Task: estimate the DFT (r2SCAN) result for TiNbC₂ (space group R-3m, No. 166).
Answer: calculated energy band gap 0.00 eV

Q: What does DFT (r2SCAN) give for Ba₃In (space group P6₃/m, No. 176)?
A: The ΔHf is -0.36 eV/atom.

Task: estimate the r²SCAN+U result for CaCoZr(PO₄)₃ (space group R3c, No. 161).
Answer: total magnetic moment per atom 0.00 μB/atom

Task: estimate the DFT (r2SCAN) result for the (131) surface of Fe₅Ir (space group Cmmm, No. 65).
Answer: surface energy per unit area 2.52 J m-2

Q: What does DFT (r2SCAN) give for the (10-10) surface of Y₃GeN₂ (space group P6₃/mmc, No. 194)?
A: The surface energy per unit area is 1.13 J m-2.

Task: estimate the r²SCAN+rVV10 result for Ca₃CdO₄ (space group Cmmm, No. 65).
Answer: calculated density 4.59 g/cm3, E_compound − E_competing phases 1 meV per atom and cohesive energy 5.22 eV/atom

Measurements on Sr2MgSi2O7 (P-421m) find an optical gap of 7.0 eV (roughly, between 10 K and room temperature, from the excitation spectra of Eu²⁺).
Task: estimate the hybrid DFT (HSE06) result for melilite-type distrontium magnesium disilicate.
Answer: calculated direct band gap 6.62 eV and bandgap calculated with spin–orbit coupling (SOC) 6.32 eV

Q: What does DFT (r2SCAN) give for Al₂₃B₅₀ (space group P-1, No. 2)?
A: The total magnetic moment per atom is 0.00 μB/atom.

Q: What does r²SCAN+rVV10 give for Pr₄Bi₃ (space group I-43d, No. 220) (remark: 4f moments left out)?
A: The largest atomic magnetic moment is 0.27 μB, the Js is 0.12 T, the Fermi-level spin polarization magnitude is 17 % and the FM stabilisation energy against the most favourable competing order is 8 meV per magnetic atom.

Q: What does DFT (r2SCAN) give for K₂Si₄O₉ (potassium tetrasilicate) (space group P-1, No. 2)?
A: The total magnetic moment per atom is 0.00 μB/atom.

Task: estimate the strained cells' levels (r²SCAN, without spin-orbit coupling) result for Be2TeSe (space group I-42d).
Answer: deformation potential E_def of the valence band 1.9 eV

Q: What does r²SCAN, with independent particles give for Sc5O2 (space group C2/c)?
A: The film extinction coefficient at 365 nm is 1.77 and the optical constant n of the film at a wavelength of 365 nm is 2.11.